Relaxed structures from a DFT study of GaP (F-43m) with Ge on 3.12% of the Ga sites (7.7×10²⁰ cm⁻³); periodic array of neutral dopants, at the undoped r2SCAN lattice

They can include metastable forms, forms that only their symmetry keeps from distorting, and reference structures, such as a clean host or a free molecule. Many lattices were held, and may come from another functional.

A doped cell (31 Ga, 1 Ge and 32 P atoms), relaxed in r2SCAN on the undoped crystal's lattice:
64
Lattice="10.904 0 0 0 10.904 0 0 0 10.904" pbc="T T T"
Ge 0 0 0
Ga 5.452 0 0
Ga 8.17 2.734 0.015
Ga 0 5.452 0
Ga 5.452 5.452 0
Ga 2.734 8.17 0.015
P 1.378 1.378 1.378
P 6.81 1.364 1.364
P 4.087 4.087 1.363
P 9.54 4.094 1.364
P 1.364 6.81 1.364
P 6.817 6.817 1.363
P 4.094 9.54 1.364
P 9.526 9.526 1.378
Ga 8.17 0.015 2.734
Ga 5.449 2.728 2.728
Ga 10.889 2.734 2.734
Ga 2.728 5.449 2.728
Ga 8.176 5.455 2.728
Ga 0.015 8.17 2.734
Ga 5.455 8.176 2.728
Ga 2.734 10.889 2.734
P 4.087 1.363 4.087
P 9.54 1.364 4.094
P 1.363 4.087 4.087
P 6.815 4.089 4.089
P 4.089 6.815 4.089
P 9.541 6.817 4.087
P 1.364 9.54 4.094
P 6.817 9.541 4.087
Ga 2.728 2.728 5.449
Ga 8.176 8.176 5.449
Ga 0 0 5.452
Ga 5.452 0 5.452
Ga 8.176 2.728 5.455
Ga 0 5.452 5.452
Ga 5.452 5.452 5.452
Ga 2.728 8.176 5.455
P 1.364 1.364 6.81
P 6.817 1.363 6.817
P 4.089 4.089 6.815
P 9.541 4.087 6.817
P 1.363 6.817 6.817
P 6.815 6.815 6.815
P 4.087 9.541 6.817
P 9.54 9.54 6.81
Ga 2.734 0.015 8.17
Ga 0.015 2.734 8.17
Ga 5.455 2.728 8.176
Ga 8.176 5.449 8.176
Ga 2.728 5.455 8.176
Ga 5.449 8.176 8.176
Ga 10.889 8.17 8.17
Ga 8.17 10.889 8.17
P 4.094 1.364 9.54
P 9.526 1.378 9.526
P 1.364 4.094 9.54
P 6.817 4.087 9.541
P 4.087 6.817 9.541
P 9.54 6.81 9.54
P 1.378 9.526 9.526
P 6.81 9.54 9.54
Ga 2.734 2.734 10.889
Ga 8.17 8.17 10.889
